1. Si3BN5 [R-3]: r2SCAN+rVV10 mean atomic volume 10 Å3/atom
2. Sr2Pd2O5 [P21/c]: r²SCAN mean atomic volume 14 Å3/atom
3. MgPdC [Pmmn]: r²SCAN mean atomic volume 14 Å3/atom
4. AuRuF7 [P212121]: r2SCAN+rVV10 mean atomic volume 14 Å3/atom
5. Sc2RhO5 [C2/c]: r²SCAN mean atomic volume 11 Å3/atom
6. LaYTeO6 [P2/c]: r2SCAN+rVV10 mean atomic volume 14 Å3/atom
7. MnNiAs [P4/nmm]: r²SCAN mean atomic volume 14 Å3/atom
8. Au2Sn3 [P63/mmc], no spin: r²SCAN mean atomic volume 26 Å3/atom
9. RuXeF7 [P21/c]: r2SCAN+rVV10 mean atomic volume 16 Å3/atom
10. CuPd2F6 [C2/m]: r²SCAN mean atomic volume 13 Å3/atom
11. CaCu4O3 [Pmma]: r²SCAN mean atomic volume 12 Å3/atom
12. FeSnSe3 [P-1]: r2SCAN+rVV10 mean atomic volume 23 Å3/atom
13. CdBeO2 [Pna21]: r²SCAN mean atomic volume 10 Å3/atom
14. Y3MoN5 [P21/m]: r²SCAN mean atomic volume 15 Å3/atom
15. Tl5Si2 [P2/m], no spin: r²SCAN mean atomic volume 28 Å3/atom
16. PtSn3O5 [P2/m]: r2SCAN+rVV10 mean atomic volume 13 Å3/atom
17. TmY3Se3S3 [I213]: r²SCAN mean atomic volume 27 Å3/atom
18. BiCuNi2O6 [P21/c]: r2SCAN+U+rVV10 mean atomic volume 11 Å3/atom
19. Sc2WCoOs4B2 [P4/mmm]: r²SCAN mean atomic volume 14 Å3/atom
20. FePO4 [P-42c]: r2SCAN+U mean atomic volume 13 Å3/atom [measured: FePO4 (P3121): volume = 13.62 Å³/atom (173 K, diffraction)]
21. Sc3Sn4B [P-31m]: r²SCAN mean atomic volume 23 Å3/atom
22. AlN [P42/mnm]: r²SCAN mean atomic volume 11 Å3/atom [measured: AlN (P63mc): volume = 10.43 Å³/atom (diffraction)]
23. ordered Sc0.2Ga0.8N [Pmn21]: r²SCAN mean atomic volume 12 Å3/atom
24. V2OS3 [C2/m]: r2SCAN+rVV10 mean atomic volume 16 Å3/atom